Simulation summary

compound & space group & method & mean atomic volume [A^3/atom] & measured \\
\hline
cesium zinc iodide Cs$_{2}$ZnI$_{4}$ & Pnma & r2SCAN & 47.9 & - \\
Co3PdO6 & P2/m & r2SCAN & 9.7 & - \\
CuIn$_{3}$P$_{2}$Te$_{2}$ & P$\bar{4}$m2 & HSE06 & 28.0 & - \\
intermetallic RuPt$_{8}$ & I4/mmm & r2SCAN & 15.3 & - \\
strontium aluminum oxide SrAl$_{4}$O$_{7}$ & C2/c & r2SCAN & 13.1 & volume = 13.03 Å³/atom (diffraction) \\
lithium chromium titanium oxide LiCrTiO$_{4}$ & Imma & r²SCAN+U & 10.3 & - \\
intermetallic ZrRh$_{2}$Au & Fm$\bar{3}$m & r2SCAN & 16.4 & - \\
Hf2TiC3 & P-3m1 & r2SCAN & 11.7 & - \\
B$_{12}$H$_{12}$Tl$_{2}$ & Fm$\bar{3}$ & r²SCAN+rVV10 & 11.4 & - \\
As$_{3}$SY$_{4}$ & I4/mmm & r²SCAN+rVV10 & 23.6 & - \\
Cu2ZnSnS4 & I-42m & HSE06 & 20.2 & Cu2ZnSnS4 (I-4): volume = 20.02 Å³/atom (293 K, diffraction) \\
In6TeO12 & R-3 & r²SCAN+rVV10 & 12.2 & - \\
TlAlTe2 & I4/mcm & r²SCAN+rVV10 & 31.0 & - \\
DyO$_{6}$SbTi & P312 & r²SCAN0 & 12.2 & - \\
platinum iridium telluride PtIrTe$_{3}$ & R$\bar{3}$m & vdW-DF3-opt2 & 23.8 & - \\
intermetallic MgCu$_{2}$ & Fd$\bar{3}$m & r²SCAN+rVV10 & 13.9 & volume = 14.42 Å³/atom (diffraction) \\
barium indium phosphide Ba$_{3}$In$_{2}$P$_{4}$ & C2/c & r²SCAN+rVV10 & 29.9 & - \\
MgPd8 & I4/mmm & r2SCAN & 15.0 & - \\
vanadium rhenium oxide VReO$_{4}$ & C2/m & r2SCAN & 10.3 & - \\
HgNa$_{2}$SiTe$_{4}$ & I$\bar{4}$ & r2SCAN & 35.5 & - \\
B$_{4}$Ga$_{8}$O$_{18}$ & Cm & r2SCAN & 11.3 & - \\
cesium potassium molybdenum fluoride Cs$_{2}$KMoF$_{6}$ & Fm$\bar{3}$m & r²SCAN+U & 19.6 & - \\
intermetallic YHf$_{3}$Ir$_{2}$ & Pmc2$_{1}$ & r2SCAN & 20.9 & - \\
Ba5NbN5 & Pbcm & r2SCAN & 22.2 & - \\